{"compound": "TlCrCl3", "space_group": "Imma", "method": "r2SCAN+rVV10", "formation energy [eV/atom]": -1.39}
{"compound": "KOsF6", "space_group": "R-3", "method": "DFT-PBE", "volume [Å³/atom]": 16.8, "experiment": "volume = 15.14 Å³/atom (diffraction)"}